Simulation summary

compound	symmetry	system	functional	remark	result	experiment
Ag3Rh3Ir6Al4	Cm	-	r2SCAN meta-GGA	-	mean atomic volume 14.5 Å³ per atom	-
Al5GaNP3As2	Pm	-	SCAN0	-	calculated lowest direct bandgap 1.772 eV	-
IrBiTe	Pmn2_1	-	HSE06 hybrid DFT	-	DOS within ~0.2 eV of EF 0.064 states/eV per atom	-
Ni2TeSe3	C2/m	-	MGGAC	-	DOS within ~0.4 eV of EF 0.436 states/eV per atom	-
Be3Hg2Zn3S8	P3m1	-	PET-OMat-S (machine-learned potential)	without LO-TO splitting	highest-frequency Γ mode without LO–TO splitting 606 cm-1	-
Ca5MgTe5S	Cm	-	GW (G0W0@r²SCAN)	-	calculated lowest direct bandgap 3.618 eV	-
Ir4HgGa3	P4/mmm	-	r2SCAN meta-GGA	-	mean atomic volume 14.8 Å³ per atom	-
KIrSe2	R-3m	-	SCAN	-	hole effective mass mh* harmonically averaged over directions 0.841 m0	-
C16H11IO	P1	at 2 GPa	DD-PBE0	-	calculated lowest direct bandgap 3.377 eV	-
NbMo6	R-3m	-	r2SCAN meta-GGA	-	lattice parameter along the a axis 4.487 Å; c 19.23 Å; theoretical density 9.935 g/cc; mean nearest-neighbor separation 2.722 Å; shortest Nb nearest-neighbour distance 2.755 Å; longest Nb bond length in the first coordination shell 2.768 Å	-
BaTa2S6	C2/m	(100) in-plane biaxial strain of -1%	r²SCANh	-	calculated lowest direct bandgap 2.199 eV	-
wolframite-type GaTaO4	-	(001) in-plane biaxial strain of +1%	GGA-PBEsol	-	energy difference ΔE with respect to the unstrained lattice 2.329 meV/atom; average in-plane stress (tensile positive) 3.459 GPa	-
C4H10N2S4	P2_1/c	+3% [010]/[001] shear strain	DD-RSH-CAM	-	calculated electronic band gap 2.52 eV	-
CdZnTe2	Pna2_1	-2.4% axial strain in the [001] direction	GGA-PBEsol	-	calculated lowest direct bandgap 1.018 eV	-
IrNi5	P-62m	(0001) in-plane biaxial strain of -0.75%	HSE06 hybrid DFT	-	net spin moment 0.79 Bohr magnetons per atom	-
MnFe3Al4	P4/mmm	-	GGA-PBEsol	-	frequency of the lowest Γ-point optical mode (negative values denote imaginary frequencies) 135.0 cm-1	-
HfScLiCuSn4	Pmm2	-	AM05	doubtful: it includes the strain energy of another functional's geometry	formation energy -0.33 eV per atom	-
AgCuPS4	I-4	-	MACE-MPA-0 (machine-learned potential)	-	incompressibility 29 GPa	-
Pt2Ni2CoRu3	I4mm	-	r2SCAN meta-GGA	-	theoretical density 13.89 g/cc; mean nearest-neighbor separation 2.577 Å; lattice parameter along the a axis 3.763 Å; c 14.69 Å; average distance from the Co site to its 12 nearest neighbors 2.595 Å	-
TaIr3Al2	P4/mmm	-	GGA-PBEsol	-	DOS within ~0.2 eV of EF 0.265 states/eV per atom; Hill-averaged shear modulus GH 144.5 GPa; Young's modulus (Voigt–Reuss–Hill average) 367.2 GPa; elastic stiffness coefficient c11 476.6 GPa; elastic stiffness coefficient c12 144.6 GPa; elastic stiffness coefficient c13 185.2 GPa	-
Ba2AuAg3Sn4	P-4m2	-	r2SCAN meta-GGA	-	formation energy -0.46 eV per atom	-
Fe2Co	P-3m1	(0001) in-plane biaxial strain of -1.2%	WC	-	net spin moment 2.22 Bohr magnetons per atom	-
UNi4Al	F-43m	(001) in-plane biaxial strain of +3%	HSE06 hybrid DFT	-	DOS within ~0.2 eV of EF 0.634 states/eV per atom; energy difference ΔE with respect to the unstrained lattice 14.95 meV/atom; average in-plane stress (tensile positive) 5.829 GPa	-
InGa5AsSb5	P3m1	-	OFR2	-	mean atomic volume 28.2 Å³ per atom	-
Ti3MoRu3Co	P4mm	(100) in-plane biaxial strain of +3%, no out-of-plane cell relaxation	HSEsol	-	DOS within ~0.2 eV of EF 0.282 states/eV per atom; DOS spin polarization near EF 10.64 %; maximum atom-resolved spin moment 2.017 Bohr magnetons	-
C18H10Cl2N2O4	P2_1/c	P = 4 GPa	r²SCAN+D3(BJ)	-	mean atomic volume 8.7 Å³ per atom	C18H10Cl2N2O4 (P21/c) at ambient pressure: volume 10.73 Å³/atom (305 K, diffraction)
V2ZrPd4Ge2Si2	Immm	-	TM	doubtful: it includes the strain energy of another functional's geometry	formation energy -0.62 eV per atom	-
CdHfN2	I4_1/amd	-	HSE06 hybrid DFT	-	calculated lowest direct bandgap 2.776 eV	-
TaNbAs2	Imm2	(001) in-plane biaxial strain of +2.4%, no out-of-plane cell relaxation	GGA-PBEsol	-	frequency of the lowest Γ-point optical mode (negative values denote imaginary frequencies) 126.2 cm-1	-
CSe2	P42/mnm	-	rev-vdW-DF2	doubtful: it relaxed to a cell whose proportions differ from the given one's by over 8%	calculated electronic band gap 2.21 eV	-
Cu4CoAl5	P4/mmm	on the lattice of Ir4CoAl5	GGA-PBEsol	-	mean nearest-neighbor separation 2.547 Å; average distance from the Cu site to its first coordination shell 2.685 Å	-
BeZnSi2As4	C2	-	MACE-MPA-0 (machine-learned potential)	-	isotropic aggregate VS 2.928 km/s; elastic Debye temperature θD 353.2 K	-